Simulation summary

According to GGA-PBE, NiPdPtFe (space group Pmmm, no. 47) has a formation energy of -0.14 eV/atom.
At the SevenNet-l3i5 (machine-learned potential) level, Cd$_{2}$HgSeTe$_{2}$ (space group P3m1, no. 156) shows a formation energy of -0.41 eV/atom.
Experiment gives RuO2 (P42/mnm) a Debye temperature of 544 K (single crystal, calorimetric, T^3 term of specific heat down to 2 K). At the SevenNet-0 (machine-learned potential) level, RuO2 (space group Pa-3) shows a longitudinal speed of sound in a polycrystal of 7.126 km/s, a transverse speed of sound in a polycrystal of 3.311 km/s and an elastic Debye temperature of 518.9 K.
According to r2SCAN+D4, zinc-blende aluminium phosphide has a shear modulus (Hill average) of 52.10 GPa, a Young's modulus (Hill average) of 131.7 GPa, an elastic constant C11 of 139.6 GPa, an elastic constant C12 of 69.45 GPa and an elastic constant C44 of 67.92 GPa.
At the GGA-PBE level, PX-phase PTO (ε_[001] = -1%, uniaxial) shows a mean transverse strain of 0.480 %.
According to GFN1-xTB (tight binding), Ga$_{3}$ScO$_{6}$ (space group Cm, no. 8) has a volume of 10.3 Å³/atom.
Experimentally, MnB2 (P6/mmm) has a Debye temperature of 630 K (calorimetric, low temperature, acoustic modes only convention, low-temperature heat capacity). According to SevenNet-l3i5 (machine-learned potential), MnB$_{2}$ (manganese diboride) (space group P6/mmm, no. 191) (remark: not the ground state) has an elastic constant C44 of 45.71 GPa, a Poisson's ratio (Hill average) of 0.372, a longitudinal speed of sound in a polycrystal of 7.241 km/s, a transverse speed of sound in a polycrystal of 3.270 km/s and an elastic Debye temperature of 561.0 K.
In experiments on AgGaO2 (Pna21), the volume is 13.59 Å³/atom (293 K, diffraction). At the PET-MAD-S 1.6 (machine-learned potential) level, 2H-silver gallium oxide shows a volume of 12.0 Å³/atom.
At the GGA-PBEsol level, PtCo$_{2}$RuSi$_{4}$ (space group R$\bar{3}$m, no. 166) shows a density of states within about 0.2 eV of the Fermi level of 0.476 states/eV per atom.
At the MACE-MPA-0+D3(BJ) (machine-learned potential) level, In4TeSeS2 (space group P3m1) shows a formation energy of -0.47 eV/atom.
At the optB88-vdW level, ordered NaBr$_{0.75}$Cl$_{0.25}$ (space group Pm$\bar{3}$m, no. 221) ((001) in-plane biaxial strain of +1%) shows a hole mass (harmonic mean over directions) of 1.084 m_e, an energy relative to the unstrained cell of 0.832 meV/atom and a mean in-plane stress, positive in tension of 0.512 GPa.
According to DFT-LDA, L12 Pt$_{3}$Pd has a bulk modulus of 301 GPa.